According to DFT-r2SCAN, a neutral Pd vacancy in FePdSi4 (space group R-3m) (24-atom cell) has a N(E) within ~0.4 eV of EF of 0.358 states/eV per atom.

At the DFT-PBEsol level, the (010) surface of InGaAlAs3 (space group Cm) (8.2 Å film) shows a surface energy per unit area of 0.66 J/m².

According to DFT (LDA), Al on the Mg site (next to 6 Se) in Mg3SSe2 (space group P-3m1, No. 164) (16.7% Al) has a theoretical ε(lowest unoccupied) − ε(highest occupied) of 0.000 eV.

According to MACE-MPA-0 (machine-learned potential), CdHgSSe (space group P3m1) has an atomic volume of 28.6 Å^3/atom.

According to PET-OMAD-S+D3(BJ) (machine-learned potential), a sheet of B4N3P (space group R-3m, No. 166) (1 layer) has a cleavage energy of 0.37 J/m².

According to EAM (force field), FeCoPtNi (space group Pmmm) has a Voigt–Reuss–Hill shear modulus of 51.75 GPa, a Young's modulus (Voigt–Reuss–Hill average) of 142.1 GPa and a Poisson's ratio (Hill) of 0.372.

According to DFT-PBE, GeO4Si (space group P-421m, No. 113) has an a-axis length of 4.342 angstrom and a c lattice constant of 5.593 angstrom.

At the B3LYP level, ferroelectric LiTaO3 (space group R3c) shows a theoretical maximum bandgap in the neighbourhood of the Fermi energy of 5.629 eV and a theoretical ε(lowest unoccupied) − ε(highest occupied) of 5.629 eV. Experimentally, it has a band gap of 4.8 eV (powder, UV-vis diffuse reflectance).

At the PBE+D3(BJ) level, a sheet of CuI (space group P3m1, No. 156) (4 layers) (remark: doubtful) shows a VBM depth below vacuum of 4.73 eV. When CuI (F-43m) is measured, the ionisation energy is 6 eV (photoemission threshold).

According to vdW-DF-cx, Zr on the Nb site in NbRu4TaTi2 (space group R-3m, No. 166) (1 in 4) (remark: doubtful: it includes the strain energy of another functional's geometry) has a substitutional energy of -0.91 eV.

At the DFT-PBE level, Mg on a lattice site in Cu (1 in 27) (remark: doubtful) shows a N(E) within ~0.4 eV of EF of 0.282 states/eV per atom.

According to DFT-PBEsol, a neutral B-site vacancy in AlBN2 (space group P3m1, No. 156) (under -1.6% of biaxial strain in the (0001) plane, 36-atom cell) has a mean radial displacement of the defect's first coordination shell (positive outward) of 0.275 angstrom and a maximum atomic displacement in the host lattice of 0.370 angstrom.

At the DFT-HSE06 level, a sheet of BiSbTe3 (space group P2/m) (2 layers) shows a VBM depth below vacuum of 4.96 eV.

According to DFT-HSE06, Li on the Mn site in a sheet of Br2Mn (25% Li) has a theoretical maximum bandgap in the neighbourhood of the Fermi energy of 3.584 eV, a theoretical ε(lowest unoccupied) − ε(highest occupied) of 0.000 eV, a net spin magnetization integrated over the cell of 14 μ_B and a largest local spin magnetic moment μ_spin of 4.411 μ_B.

According to HSEsol, N on the O site in CaCl2-type O2Ti (under -1.5% of biaxial strain in the (100) plane, 1 in 32) has a theoretical ε(lowest unoccupied) − ε(highest occupied) of 2.316 eV, a net spin magnetization integrated over the cell of 1 μ_B and a largest local spin magnetic moment μ_spin of 0.634 μ_B.

At the r²SCAN+D3(BJ) level, Al5GaAs4Sb2 (space group Cm) (remark: doubtful) shows a harmonic mean of the directional hole effective masses of 0.223 m0.

At the SevenNet-l3i5 (machine-learned potential) level, Al2GaN8Nb3 (space group Pm, No. 6) shows a bulk modulus B of 106 GPa.

At the DFT-PBEsol level, a neutral Ga antisite on the P site in GaP (space group R-3m, No. 166) (under +0.75% of biaxial strain in the (0001) plane, 28-atom cell, Ga-rich) shows an energy of formation of 1.22 eV.

At the DFT-PBEsol level, a neutral Se-site vacancy (next to 1 Cd and 3 Zn) in Cd2Se2TeZn (space group Cm, No. 8) (36-atom cell) shows a mean radial displacement of the defect's first coordination shell (positive outward) of 0.042 angstrom and a maximum atomic displacement in the host lattice of 1.124 angstrom.

At the MACE-MPA-0 (machine-learned potential) level, Fe5Mn (space group P2/m, No. 10) shows an E_form of 0.04 eV atom⁻¹.

According to WC, B19 MoIr (space group Pmma) has a N(E) within ~0.2 eV of EF of 0.702 states/eV per atom and an average vF of 5.514 10⁵ m/s.

At the SevenNet-l3i5 (machine-learned potential) level, the (11-20) surface plane of In2PSb (space group R-3m, No. 166) (8.0 Å film) shows a surface energy per unit area of 0.35 J/m².

According to DFT-HSE06, O2Sn (space group P3221, No. 154) has a theoretical bandgap energy of 3.41 eV. Measurements on O2Sn (rutile, P42/mnm) find a band gap of 3.8 eV (powder, UV-vis-NIR diffuse reflectance).

According to DFT-r2SCAN, the (11-20) surface of InAl2BP4 (space group P3m1) (5.6 Å film) has an average nearest-neighbor distance of 2.208 angstrom, a height difference between the highest and lowest nuclei in the film of 4.670 angstrom and a shortest interatomic distance d_min of 1.892 angstrom.

According to PBE+D3(BJ), Ga2SeTe (space group P3m1, No. 156) has an atomic volume of 27.1 Å^3/atom.

According to PET-OMAD-S (machine-learned potential), wurtzite AlP has an atomic volume of 20.5 Å^3/atom.

At the DFT-PBE level, N3NbTa3Zr2 (space group Cm, No. 8) shows a N(E) within ~0.4 eV of EF of 0.359 states/eV per atom.

According to DFT-PBE, the (010) surface plane of CN2Ta3 (space group Amm2, No. 38) (9.2 Å film) has a surface energy per unit area of 3.04 J/m².

According to DFT-HSE06, Ga on the Sn site (next to 6 Se) in a sheet of SSe3Sn2 (1 in 12) has a VBM depth below vacuum of 6.57 eV.

According to LAK, a neutral Al-site vacancy in α-Al2O3 (space group R-3c, No. 167) (40-atom cell, O-rich) (remark: doubtful: it includes the strain energy of another functional's geometry) has an energy of formation of 4.29 eV.

According to MACE-MPA-0+D3(BJ) (machine-learned potential), BiSb3Se2Te4 (space group R3m) has a Voigt–Reuss–Hill shear modulus of 16.94 GPa, a Young's modulus (Voigt–Reuss–Hill average) of 43.17 GPa, a C11 of 66.25 GPa, a C12 of 22.15 GPa, a C13 of 23.14 GPa and a C33 of 33.30 GPa.

At the DFT-HSE06 level, the (001) surface of NaHS (space group P21/m) (11.6 Å film) shows a theoretical lowest direct bandgap of 4.350 eV.